Calculated properties

Compound, Symmetry, System, Functional, Remark, Result, measured
Sn2AlMn2In, P4mm, ferromagnetic order, DFT-PBE, -, average volume per atom 19.6 Å³/atom, -
Mn3TeO6 (manganese orthotellurate), R-3, -, DFT-PBEsol, -, average volume per atom 12.0 Å³/atom, "volume = 12.11 Å³/atom (293 K, diffraction)"
hcp Al, P63/mmc, +1.5% shear strain between [1-100] and [11-20], EAM (force field), -, strain-induced change in total energy 0.362 meV/atom; shearing stress 0.455 GPa, -
Ti3SrBa2O9, Pmm2, [010] axis strained uniaxially by +2%, MACE-MPA-0 (machine-learned potential), -, "strain-induced change in total energy 3.043 meV/atom; σ (uniaxial, tension positive) 3.714 GPa", -
Ti2Mn6C5, R-3m, -, DFT-PBE, -, heat of formation -0.10 eV per atom, -
CdIn2S4 (cadmium indium sulfide), Fd-3m, -, DFT-PBEsol, -, G_VRH 23.33 GPa; E_VRH 63.21 GPa; elastic modulus C11 88.49 GPa; elastic modulus C12 64.49 GPa; elastic modulus C44 36.33 GPa, "C11 = 121.5 GPa (spinel, 300 K, Brillouin scattering), C12 = 24.6 GPa (spinel, 300 K, Brillouin scattering), C44 = 25.7 GPa (spinel, 300 K, Brillouin scattering)"
spinel cadmium chromite, -, -, DFT-PBE, -, largest atomic spin magnetic moment 2.885 Bohr magnetons, -
Se (selenium), P3_121, "(0001) biaxial strain, ε = -0.75%", r²SCAN+D3(BJ), doubtful: it relaxed to a cell whose proportions differ from the given one's by over 8%, strain-induced change in total energy 0.323 meV/atom; average of the two in-plane principal stresses (tension taken as positive) -0.158 GPa, -
TaNb3O8, Cmmm, -1% uniaxial strain along [001], DFT-PBEsol, -, a-axis length 6.981 Å; unit-cell parameter b 6.988 Å; c-axis lattice parameter 5.716 Å; ρ 6.999 g/cm3; average strain perpendicular to the loading direction 0.312 %, -
Hg4SSe3, Cm, -, DFT (LDA), without LO-TO splitting, top zone-centre optical mode 251 cm-1, -
Co3Rh, P2_1/m, -, DFT (LDA), -, N(E) within ~0.2 eV of E_F 1.332 states/eV per atom; spin polarisation near the Fermi level 5.43 %; largest atomic spin magnetic moment 1.509 Bohr magnetons, -
TaW4Mo3, Cmmm, -, EAM (force field), -, average volume per atom 16.0 Å³/atom, -